First-principles data

Compound	Space group	Case	Method	Remark	Conduction band minimum below the vacuum level [eV]	observed
Bi₂Te₃ (bismuth telluride)	-	S substituting for Te (6-fold site) in a sheet, site fraction 1/21	optB86b-vdW	-	4.71	-
Sn₃TeSSe₄	-	nanosheet	DFT-PBEsol	doubtful	5.21	-
Cs₂O (cesium oxide)	R3̄m, rhombohedral	(112̄0)-oriented surface, 10.7 Å thick layer	DFT-r2SCAN	-	1.22	Cs2O (R-3m): electron affinity = 0.6 eV (n-type)
Al₂NP	P3m1, trigonal	(112̄0)-oriented surface, 3.5 Å thick layer	DFT-HSE06	-	2.80	-
chalcopyrite zinc germanium phosphide	I4̄2d, tetragonal	(110)-oriented surface, 5.8 Å thick layer	PBE+D3(BJ)	-	5.07	ZnGeP2 (I-42d): electron affinity = 3.58 eV
KAgSiO₃	C2/c, monoclinic	(001)-oriented surface, 10.0 Å thick layer	DFT-r2SCAN	-	1.53	-
CsRbI₂ (cesium rubidium iodide)	-	(112̄0) thin film, thickness ≈ 11 Å, indexed as {110} in the underlying cubic cell	DFT-PBE	-	1.79	-
alpha-Pb₃SO₆	-	nanosheet, 2L	optB88-vdW	-	3.68	-
Ge₂SSe	-	nanosheet, biaxially strained in-plane by -1.2%	DFT-PBE	-	3.38	-
CdTe (cadmium telluride)	-	(110)-oriented surface, 13.8 Å thick layer	DFT-PBE	-	3.92	CdTe (zinc blende, F-43m): electron affinity = 4.3 eV
Si₃N₄ (silicon nitride)	-	(0001) thin film, thickness: approx. 7 Å	DFT-PBE	-	3.79	-
GaN (gallium nitride)	-	(101̄0)-oriented surface, 8.3 Å thick layer	HSE06@PBE	-	3.68	electron affinity = 4.06 eV ((10-10) face, scanning tunnelling spectroscopy in vacuum)
Pb2SSe	R-3m	(11-20) surface, 8.5 Å film	DFT-HSE06	-	3.23	-
Al₂GeSiO₇	Cm, monoclinic	(010)-oriented surface, 3.9 Å thick layer	DFT-PBE	-	4.54	-
InTe	R3m	sheet, 1 layer	HSE06@PBE	-	3.57	-
In2Ga2Se3Te	-	sheet	HSE06+D3(BJ)	doubtful	3.76	-
WSSe	P3̄m1, trigonal	nanosheet, 1 monolayer	DFT (LDA)	doubtful	3.99	-
Ge3H	-	sheet, with Cl for the outermost H	revPBE	-	5.56	-
CdZnO₂ (cadmium zinc oxide)	P3m1, trigonal	(112̄0)-oriented surface, 16.8 Å thick layer	DFT-PBEsol	-	5.24	-
zinc-blende GaP	F-43m	(110) surface, 7.8 Å film	DFT-PBE	-	4.08	electron affinity = 3.45 eV (single crystal, (110) face, cleaved surface, approximate preliminary value, photoemission)
VNiSi	F-43m	(110) surface, 7.7 Å film	DFT-PBE	-	4.81	-
MnReS₄ (manganese rhenium sulfide)	P1̄, triclinic	nanosheet, 2L	PBE+D3(BJ)	doubtful	4.80	-
Cd₂Hg₃Se₂Te₃	Cm, monoclinic	(010)-oriented surface, 9.2 Å thick layer	PBE+D4	-	4.13	-
Sn₂SSe	R3̄m, rhombohedral	(112̄0)-oriented surface, 8.3 Å thick layer	DFT-PBEsol	-	3.82	-
ScGaO₃ (scandium gallium oxide)	R3c, rhombohedral	(112̄0)-oriented surface, 10.3 Å thick layer	DFT-PBEsol	-	3.78	-
Bi₂Sb₂SeSTe₄	-	nanosheet	DFT (LDA)	-	4.79	-
InGaS₂ (indium gallium sulfide)	R3m, rhombohedral	nanosheet, 1 monolayer	r2SCAN+rVV10	doubtful	4.43	-
orthorhombic tridymite (silica)	C222₁, orthorhombic	(110)-oriented surface, 4.4 Å thick layer	HSE06@PBE	-	2.41	SiO2 (phase not stated): electron affinity = 0.9 eV
SrZrO₃ (strontium zirconate)	Pnma, orthorhombic	(001)-oriented surface, 8.6 Å thick layer	DFT-r2SCAN	-	1.97	-
anti-K2NiF4-type Ca₄P₂O	-	(100)-oriented surface, 11.1 Å thick layer	PBE+D4	-	2.69	-
MgCdI4	C2/m	sheet, 4 layers	PBE+D3(BJ)	-	3.96	-
LiO₄I	I4₁/a, tetragonal	nanosheet, 4L	PBEsol+D3(BJ)	-	6.49	-